Calculated properties

formula & symmetry & case & functional & remark & result & experiment \\
\hline
α-GaAsO4 & - & -1.5% biaxial strain in the (11-20) plane & DFT-PBE & - & average electron effective mass 0.44 mₑ & - \\
orthorhombic K2AgVS4 & Fddd & - & DFT-PBEsol & - & ρ 3.030 g cm⁻³; mean distance to the closest neighbouring atom 2.473 angstrom; length of lattice vector a 5.684 angstrom; lattice constant b 12.81 angstrom; c 22.00 angstrom; ⟨d_NN⟩ (S site, 2-fold coordination) 2.322 angstrom & a = 5.807, b = 12.939, c = 22.296 Å (diffraction, on the paper's own axes) \\
rhombohedral MnRu3 & R-3m & - & DFT-PBEsol & not the ground state & volume 13.5 Å3/atom & - \\
trigonal SnGeSi4 & P3m1 & -0.75% uniaxial strain along [1-100] & revPBE & doubtful: the gap is so narrow that the bands may be crossed or inverted & calculated E_g^dir 0.247 eV & - \\